Computed values

BLYP predicts that K$_2$CeP$_2$O$_8$ (No. 141) has an atomic volume of 17.0 A^3/atom. In the lab, it shows a volume of 15.86 Å³/atom (diffraction).
DFT (PBEsol) predicts that Heusler SnTiRu$_2$ has an atomic volume of 15.1 A^3/atom.
BLYP predicts that olivine Mg$_2$SiO$_4$ has an atomic volume of 10.9 A^3/atom. When it is measured, the volume is 10.34 Å³/atom (diffraction).
DFT (PBEsol) predicts that γ-CsPbI3 (Pnma) has an atomic volume of 46.4 A^3/atom. When CsPbI3 (Pnma) is measured, the volume is 44.39 Å³/atom (293 K, diffraction).
r2SCANh predicts that Ag$_8$GeS$_6$ (No. 33) has an atomic volume of 20.2 A^3/atom. When Ag8GeS6 (Pna21) is measured, the volume is 19.99 Å³/atom (diffraction).
DFT (PBEsol) gives FeSi-type GaPd an atomic volume of 14.5 A^3/atom. When it is measured, the volume is 14.68 Å³/atom (295 K, diffraction).
PBE+D3 gives half-Heusler ZrNiSn (F-43m) an atomic volume of 18.8 A^3/atom. In experiments on it, the volume is 19.04 Å³/atom (diffraction).
DFT (PBEsol) predicts that HfAg (P4/nmm) has an atomic volume of 18.8 A^3/atom.
revTPSS gives braunite (Mn$_7$SiO$_{12}$) an atomic volume of 10.4 A^3/atom. Measurements on Mn7SiO12 (I41/acd) find a volume of 10.38 Å³/atom (diffraction).
revPBE gives Bi$_4$GeTe$_7$ (No. 164) (remark: it relaxed far from the starting structure) an atomic volume of 44.8 A^3/atom.
r2SCAN meta-GGA predicts that SrO$_2$H$_2$ (No. 62) has an atomic volume of 11.6 A^3/atom.
DFT (PBE) predicts that ThOTe (No. 129) has an atomic volume of 22.0 A^3/atom. Experimentally, it has a volume of 21.47 Å³/atom (diffraction).
DFT (PBE) predicts that rock-salt BaTe (No. 225) has an atomic volume of 44.1 A^3/atom. As measured, it has a volume of 42.62 Å³/atom (diffraction).
r2SCAN+rVV10 gives chalcopyrite ZnSnAs2 (I-42d) an atomic volume of 25.0 A^3/atom. In experiments on ZnSnAs2 (I-42d), the volume is 25.04 Å³/atom (diffraction).
HSE06+D3 gives BaEu2ZnO5 (Pnma) an atomic volume of 14.0 A^3/atom. In the lab, it shows a volume of 14.48 Å³/atom (diffraction).
r2SCAN meta-GGA gives VOCl (No. 59) an atomic volume of 17.2 A^3/atom. Experimentally, it has a volume of 16.44 Å³/atom (diffraction).
r2SCAN0 predicts that the uranium arsenide UAs$_2$ (No. 129) has an atomic volume of 22.5 A^3/atom. As measured, it has a volume of 21.15 Å³/atom (diffraction).
r2SCAN-L predicts that AlTa$_2$C MAX phase (No. 194) has an atomic volume of 14.3 A^3/atom.
HSE06 hybrid DFT predicts that bcc Li has an atomic volume of 20.7 A^3/atom. When it is measured, the volume is 21.61 Å³/atom (293 K, diffraction).
vdW-DF3-opt2 gives Be2SiO4 (R-3) an atomic volume of 8.9 A^3/atom. In the lab, it shows a volume of 8.85 Å³/atom (diffraction).
DFT (PBEsol) gives V5Ge3 (I4/mcm) an atomic volume of 13.4 A^3/atom. When V5Ge3 (P63/mcm) is measured, the volume is 14.23 Å³/atom (diffraction).
r2SCAN+rVV10 gives ZnMoO4 (P-1) an atomic volume of 14.1 A^3/atom. In the lab, ZnMoO4 (P-1) shows a volume of 14.27 Å³/atom (diffraction).
r2SCAN+rVV10 gives CuCaP$_2$O$_7$ (No. 14) an atomic volume of 11.6 A^3/atom. In experiments on CuCaP2O7 (P21/c), the volume is 11.77 Å³/atom (diffraction).
r2SCAN meta-GGA predicts that monoclinic HfO2 (P21/c) has an atomic volume of 11.5 A^3/atom. Measurements on HfO2 (P21/c) find a volume of 11.53 Å³/atom (diffraction).
AM05 predicts that pyrochlore Ta$_2$Sn$_2$O$_7$ has an atomic volume of 13.6 A^3/atom. In the lab, it shows a volume of 13.08 Å³/atom (diffraction).
r2SCAN+rVV10 predicts that LiCa3OsO6 (R-3c) has an atomic volume of 11.9 A^3/atom. In experiments on it, the volume is 12.17 Å³/atom (290 K, diffraction).
r2SCAN0 gives K$_2$HgC$_4$N$_4$ (No. 227) an atomic volume of 23.8 A^3/atom. Experimentally, K2HgC4N4 (Fd-3m) has a volume of 23.61 Å³/atom (diffraction).
optB88-vdW predicts that cubic In$_2$CdS$_4$ has an atomic volume of 23.7 A^3/atom. As measured, it has a volume of 22.48 Å³/atom (diffraction).
HSEsol predicts that permingeatite (Cu$_3$SbSe$_4$) has an atomic volume of 22.0 A^3/atom. Experimentally, Cu3SbSe4 (I-42m) has a volume of 22.59 Å³/atom (diffraction).
optB86b-vdW predicts that the sodium hydride NaH (No. 225) has an atomic volume of 13.9 A^3/atom. Experiment gives it a volume of 14.53 Å³/atom (diffraction).
OFR2 predicts that Ta2NiS5 (Cmcm) has an atomic volume of 20.0 A^3/atom.
PBEsol, at 300 K with vibrations, on the crystal relaxed again in that predicts that the europium manganese oxide EuMnO$_3$ (No. 62) has an atomic volume of 11.2 A^3/atom. In experiments on EuMnO3 (Pnma), the volume is 11.67 Å³/atom (diffraction).